formula  space group  system  theory  remark  result  experiment
Bi2 Mg2 Sr1  P-3m1  -  LDA  -  G_Hill 26.05 GPa; polycrystalline Young's modulus (Hill) 64.26 GPa; C11 77.33 GPa; C12 26.12 GPa; C13 22.52 GPa  -
ordered Si0.5Sn0.5  P-6m2  -  r²SCAN  -  G_Hill 41.73 GPa; polycrystalline Young's modulus (Hill) 102.7 GPa; C11 127.6 GPa; C12 37.58 GPa; C13 22.82 GPa  -
Co3 Ta1 Ti2  Cm  -  EAM (force field)  -  G_Hill 44.14 GPa; polycrystalline Young's modulus (Hill) 120.3 GPa; Hill-averaged Poisson ratio 0.363; isotropic aggregate V_P 4.801 km/s; transverse elastic wave velocity in the polycrystal 2.229 km/s; Debye temperature from elastic constants 309.2 K  -
Al2 N1 P1  R3m  -  PET-OMat-S (machine-learned potential)  -  G_Hill 60.83 GPa; polycrystalline Young's modulus (Hill) 154.1 GPa; C11 184.1 GPa; C12 52.78 GPa; C13 67.70 GPa; C33 265.8 GPa  -
Ge2 N4 Sn1  R3m  -  PET-OMAD-S (machine-learned potential)  -  G_Hill 133.2 GPa; polycrystalline Young's modulus (Hill) 327.0 GPa; C11 408.7 GPa; C12 109.9 GPa; C13 83.43 GPa; C33 425.8 GPa  -
Co4 Nb1 W1  P-6m2  -  PET-OMat-S (machine-learned potential)  -  G_Hill 98.56 GPa; polycrystalline Young's modulus (Hill) 256.5 GPa; C11 378.6 GPa; C12 142.9 GPa; C13 135.1 GPa; C33 351.7 GPa  -
rock-salt KCl  Fm-3m  -  LDA  -  G_Hill 11.74 GPa; polycrystalline Young's modulus (Hill) 30.38 GPa; C11 60.13 GPa; C12 6.73 GPa; C44 6.27 GPa  shear modulus 10 GPa, Young's modulus 24 GPa (298 K, forged single crystal), C11 39.8 GPa (rock-salt, single crystal, 293 K), C12 6.6 GPa (300 K), C44 6.3 GPa (300 K)
Co1 Mo1 Nb1  Ima2  -  PET-OMat-S (machine-learned potential)  -  G_Hill 75.24 GPa; polycrystalline Young's modulus (Hill) 202.1 GPa; Hill-averaged Poisson ratio 0.343; isotropic aggregate V_P 5.835 km/s; transverse elastic wave velocity in the polycrystal 2.852 km/s; Debye temperature from elastic constants 388.2 K  -
ordered W0.25Mo0.75S2  Pmm2  -  PET-OMAD-S+D3(BJ) (machine-learned potential)  -  G_Hill 51.72 GPa; polycrystalline Young's modulus (Hill) 128.1 GPa; Hill-averaged Poisson ratio 0.238  -
fluorite-type CoSi2  Fm-3m  -  GFN1-xTB (tight binding)  -  G_Hill 42.28 GPa; polycrystalline Young's modulus (Hill) 117.3 GPa; C11 215.9 GPa; C12 152.6 GPa; C44 51.30 GPa; Hill-averaged Poisson ratio 0.387  Young's modulus 160 GPa, C11 225 GPa (single crystal, 298 K, ultrasonic), C12 138 GPa (single crystal, 298 K, ultrasonic), C44 84 GPa (single crystal, 298 K, ultrasonic)
Si  Ia-3  -  PBE  -  G_Hill 66.18 GPa; polycrystalline Young's modulus (Hill) 157.7 GPa; E − E(diamond structure) 158.0 meV atom⁻¹; Hill-averaged Poisson ratio 0.192; empirically predicted hardness H_V 9.993 GPa; isotropic aggregate V_P 8.283 km/s  Si (Fd-3m): shear modulus 66.2 GPa, Young's modulus 169 GPa (single crystal, bulk crystal), Poisson's ratio 0.279, Vickers hardness 12 GPa, longitudinal speed of sound 8430 m/s
Ag1 Cu7 O4  R-3m  -  MACE-MPA-0 (machine-learned potential)  doubtful: it relaxed to a cell whose proportions differ from the given one's by over 8%  G_Hill 8.07 GPa; polycrystalline Young's modulus (Hill) 23.55 GPa; C11 102.2 GPa; C12 83.74 GPa; C13 97.42 GPa; C33 125.5 GPa  -
Ga1 Sb2 Sc1  R-3m  -  PET-MAD-S 1.6 (machine-learned potential)  -  G_Hill 25.21 GPa; polycrystalline Young's modulus (Hill) 66.79 GPa; C11 88.84 GPa; C12 43.94 GPa; C13 52.10 GPa; C33 99.48 GPa  -
ordered Sc0.5In0.25Al0.25N  P2/m  -  LDA  -  G_Hill 137.4 GPa; polycrystalline Young's modulus (Hill) 342.8 GPa; Hill-averaged Poisson ratio 0.248; isotropic aggregate V_P 8.537 km/s; transverse elastic wave velocity in the polycrystal 4.945 km/s  -
Al1 Ga1 N6 Sc4  C2/m  -  SevenNet-l3i5 (machine-learned potential)  -  G_Hill 92.92 GPa; polycrystalline Young's modulus (Hill) 241.2 GPa; Hill-averaged Poisson ratio 0.298; isotropic aggregate V_P 8.320 km/s; transverse elastic wave velocity in the polycrystal 4.466 km/s; Debye temperature from elastic constants 673.5 K  -
3R-WS2  -  -  GFN1-xTB (tight binding)  doubtful: it relaxed to a cell whose proportions differ from the given one's by over 8%  G_Hill 38.57 GPa; polycrystalline Young's modulus (Hill) 95.88 GPa; total energy per atom referenced to the 2H (trigonal prismatic) polymorph -1.12 meV atom⁻¹; Hill-averaged Poisson ratio 0.243  WS2 (P63/mmc): Young's modulus 302.4 GPa (monolayer)
wurtzite CdO  -  -  MACE-MPA-0+D3(BJ) (machine-learned potential)  -  G_Hill 15.60 GPa; polycrystalline Young's modulus (Hill) 44.41 GPa; C11 129.8 GPa; C12 99.82 GPa; C13 84.78 GPa; C33 96.36 GPa  -
Al1 Co1 Ni1  Cm  -  PET-OMat-S (machine-learned potential)  -  G_Hill 61.16 GPa; polycrystalline Young's modulus (Hill) 163.5 GPa  -
ZrCr2N3  P-3m1  -  PET-OMat-S (machine-learned potential)  -  G_Hill 128.6 GPa; polycrystalline Young's modulus (Hill) 312.4 GPa; C11 391.6 GPa; C12 95.92 GPa; C13 100.5 GPa; C33 279.5 GPa  -
Ta2ZrN3  P-62m  -  PET-OMAD-S (machine-learned potential)  -  G_Hill 162.6 GPa; polycrystalline Young's modulus (Hill) 406.6 GPa; C11 446.1 GPa; C12 193.1 GPa; C13 142.6 GPa; C33 605.1 GPa  -
InGaAlP3  P3m1  on the lattice of InGaAlAs3  PBEsol  -  G_Hill 38.44 GPa; polycrystalline Young's modulus (Hill) 89.80 GPa; C11 99.75 GPa; C12 19.66 GPa; C13 13.89 GPa  -
ordered Hg0.5Zn0.5Se  P3m1  -  PBEsol  doubtful  G_Hill 17.96 GPa; polycrystalline Young's modulus (Hill) 48.63 GPa; C11 75.38 GPa; C12 45.40 GPa; C13 38.82 GPa; C33 106.0 GPa  -
Ni  I4/mmm  -  PBE  -  G_Hill 78.31 GPa; polycrystalline Young's modulus (Hill) 207.6 GPa; maximum local spin moment 0.149 Bohr magnetons; Hill-averaged Poisson ratio 0.325; isotropic aggregate V_P 5.797 km/s; transverse elastic wave velocity in the polycrystal 2.950 km/s  Ni (Fm-3m): Young's modulus 199.5 GPa (293 K, unmagnetised, soft), ordered moment 0.6 μB (for Ni, reduced to saturation at 0 K), Poisson's ratio 0.31 (polycrystal, 295 K), longitudinal speed of sound 5480 m/s, transverse speed of sound 2990 m/s, or 2.99 km/s (polycrystal, unmagnetized); Ni (fcc, Fm-3m): shear modulus 76 GPa
Ca1 Fe1 H6 Mg1  F-43m  -  r²SCAN  -  G_Hill 50.04 GPa; polycrystalline Young's modulus (Hill) 122.0 GPa; C11 160.3 GPa; C12 28.60 GPa; C44 41.59 GPa  -